PET-MAD-S 1.6 (machine-learned potential) predicts that Ge2SnTe4 in C2/m ((001) biaxial strain, ε = -0.8%) has a volume of 30.3 Å3/atom.
PET-OMat-S (machine-learned potential) gives AlCuCo in F-43m (remark: without LO-TO splitting) a highest optical phonon frequency at Γ of 299 cm^-1.
DFT-HSE06 predicts that Pt3SSe3Te2 in Cm ((001) biaxial strain, ε = -1%) has a calculated band-gap energy of 0.00 eV.
DFT-PBEsol predicts that Nb4Li4SO7 in Cm ((001) biaxial strain, ε = +0.75%) has a calculated direct band gap of 1.520 eV.
DFT-PBEsol predicts that Mo4W4Ta in I4/mmm has a volume of 15.7 Å3/atom.
PET-OMat-S (machine-learned potential) predicts that Pt3Pd4Sn in C2/m has a formation energy from the elements of -0.24 eV/atom.
DFT (LDA) gives CrTlF6 in R-3 ((0001) biaxial strain, ε = +0.75%) a net magnetic moment μ of 0.38 μB/atom.
DFT-r2SCAN gives KRhF6 in R-3 (-2% biaxial strain in the (10-10) plane) a cell parameter along the c axis of 7.056 Å, a calculated density of 3.860 g/cc, a nearest-neighbor distance averaged over all atoms of 1.983 Å, a shortest bond length from K to its first coordination sphere of 2.768 Å, a longest K bond length in the first coordination shell of 2.892 Å and a perpendicular strain ε_⊥ along the (10-10) normal of 1.524 %. As measured, unstrained KRhF6 (R-3) has a = 7.406, c = 7.271 Å (single crystal, 158 K, single-crystal XRD).
HSEsol predicts that Gd3S2F4 in I4/mmm (ε_[001] = +1.5%, uniaxial) has a D(E) averaged from about 0.2 eV below to about 0.2 eV above E_F of 0.146 states/eV per atom, a spin polarization near E_F of 50.49 %, a highest spin moment of any atom of 7.026 Bohr magnetons, an energy difference ΔE with respect to the unstrained lattice of 1.475 meV/atom and a uniaxial normal stress (compression negative) of 1.802 GPa.
DFT-PBEsol gives MgCd2Zn2O5 in I-4m2 an elastic constant C13 of 114.4 GPa, an elastic constant C33 of 147.0 GPa, an elastic constant C44 of 42.68 GPa, a median optical transition energy of 4.003 eV, a Poisson's ratio (Voigt–Reuss–Hill average) of 0.392 and a polycrystalline longitudinal sound velocity of 5.331 km s⁻¹.
HSEsol gives CH7P7O4 in Pc (at a pressure of 3 GPa) (remark: doubtful) a CBM effective mass of 1.81 m_0.
DFT-r2SCAN gives SO2 in P4_2/mnm (remark: doubtful: it includes the strain energy of another functional's geometry) an energy relative to the Aea2 phase of 1143 meV/atom.
TASK predicts that Hf2Al2O7 in C2/m has a calculated band-gap energy of 5.47 eV.
revM06 gives Mg2Cd2TeSe3 in P1 a calculated band-gap energy of 3.78 eV.
DFT-PBEsol gives chalcopyrite GaCuS2 (remark: doubtful) a calculated band-gap energy of 0.84 eV. Experimentally, it has a band gap of 2.46 eV (single crystal, 110 K, direct, A transition, E parallel c, stoichiometric yellow crystal, reflection).
DFT-PBEsol predicts that Zn2Ni9Fe in P4/mmm ((001) biaxial strain, ε = -1%) has a D(E) averaged from about 0.4 eV below to about 0.4 eV above E_F of 1.061 states/eV per atom, a spin polarization near E_F of -31.68 %, a highest spin moment of any atom of 2.614 Bohr magnetons, an energy difference ΔE with respect to the unstrained lattice of 1.561 meV/atom and an average of the two in-plane principal stresses (tension taken as positive) of -2.382 GPa.